Calculated properties

TiHfPbSrO6 [No. 47], -1.5% biaxial strain in the (001) plane
functional: PET-OMAD-S+D3(BJ) (machine-learned potential)
cell volume per atom: 12.4 Å3/atom

NiCrPr2O6 [No. 14]
functional: PBE+U
lattice parameter a: 5.506 angstrom
unit-cell parameter b: 5.629 angstrom
c-axis lattice parameter: 9.471 angstrom
cell angle beta (conventional cell): 125.1 degrees

NaYAsBr [P4/mmm], -3% biaxial strain in the (001) plane
functional: optB88-vdW
strain energy: 24.05 meV atom⁻¹
half-trace of the in-plane stress tensor (compression negative): -5.473 GPa

CoRuB2 [No. 11]
functional: LDA
remark: doubtful: it includes the strain energy of another functional's geometry
formation enthalpy: -0.34 eV per atom

IrO2 (iridium oxide) [No. 136]
functional: rev-vdW-DF2
cell volume per atom: 10.7 Å3/atom
measured: volume = 10.68 Å³/atom (diffraction)

GaTe (gallium telluride), two-dimensional crystal
functional: revPBE
calculated minimum direct band gap: 1.888 eV

HfGeSi2O8 [No. 119]
functional: PBEsol
density ρ: 5.938 g cm⁻³
average nearest-neighbor distance: 1.699 angstrom
lattice parameter a: 6.375 angstrom
c-axis lattice parameter: 5.989 angstrom
mean distance between the germanium site and the 8 closest atoms: 2.109 angstrom

Mg4GeSiO8 [No. 216]
functional: r²SCAN
compression modulus: 183 GPa

ordered Ge0.9Si0.1 [No. 160]
functional: PET-MAD-S 1.6 (machine-learned potential)
cell volume per atom: 22.6 Å3/atom

Cr5W2N7 [No. 187]
functional: PET-OMat-S (machine-learned potential)
compression modulus: 269 GPa

lonsdaleite silicon, -0.75% biaxial strain in the (0001) plane
functional: revPBE
cell volume per atom: 20.4 Å3/atom
measured: unstrained Si (Fd-3m): volume = 20.02 Å³/atom (diffraction)

AgTaO3 [Pm-3m]
functional: HSE06@PBE
calculated minimum direct band gap: 4.199 eV

GeSi2N4 [No. 6], +2.25% shear strain between [001] and [010]
functional: HSE06@PBE
calculated minimum direct band gap: 5.290 eV

InGa3Se2S2 [P3m1]
functional: LDA
hole effective mass (harmonic mean over directions): 0.229 m₀

ZnSnAs2 (zinc tin arsenide) [No. 115]
functional: PBE
calculated band gap: 0.00 eV
measured: ZnSnAs2 (I-42d): band gap = 0.73 eV

CuAlTe2 (copper aluminum ditelluride) [No. 156], at 6 GPa
functional: PBEsol
lattice parameter a: 4.105 angstrom
c-axis lattice parameter: 6.786 angstrom
density ρ: 5.798 g cm⁻³
average nearest-neighbor distance: 2.476 angstrom
minimum distance from Te to its nearest neighbors: 2.445 angstrom
longest Te bond length in the first coordination shell: 2.644 angstrom
measured: CuAlTe2 (chalcopyrite, I-42d) at ambient pressure: density = 5.5 g/cm³

ZnRh2O4 [Fd-3m]
functional: PBEsol
calculated band gap: 0.86 eV
measured: band gap = 2.2 eV (spinel, approximate value)

CdZnO2 [R3m]
functional: r²SCAN
cell volume per atom: 13.9 Å3/atom

NbS2 (niobium disulfide) [No. 160], at 8 GPa
functional: GFN1-xTB (tight binding)
calculated band gap: 0.00 eV
measured: NbS2 (2H, P63/mmc) at ambient pressure: band gap = 0 eV (a metal, no gap)

Ga5InAs6 [No. 156], -3% uniaxial strain along [0001], other dimensions held
functional: PBE+D3(BJ)
strain energy: 9.638 meV atom⁻¹
tension-positive uniaxial stress: -4.453 GPa

VBr2 (vanadium(II) bromide) [No. 164]
functional: LDA+U
remark: not the ground state
cell volume per atom: 24.4 Å3/atom

SnSi5C6 [No. 156]
functional: MACE-MPA-0 (machine-learned potential)
GH: 131.2 GPa
E_VRH: 322.0 GPa
c11: 389.4 GPa
c12: 116.3 GPa
c13: 77.35 GPa
c33: 445.7 GPa

In4NP2As [No. 160]
functional: PET-OMat-S (machine-learned potential)
cell volume per atom: 24.5 Å3/atom

ilmenite magnesium metastannate
functional: rigid-ion Morse (force field)
GH: 68.84 GPa
E_VRH: 179.1 GPa
c11: 286.4 GPa
c12: 115.7 GPa
c13: 84.22 GPa
c33: 225.6 GPa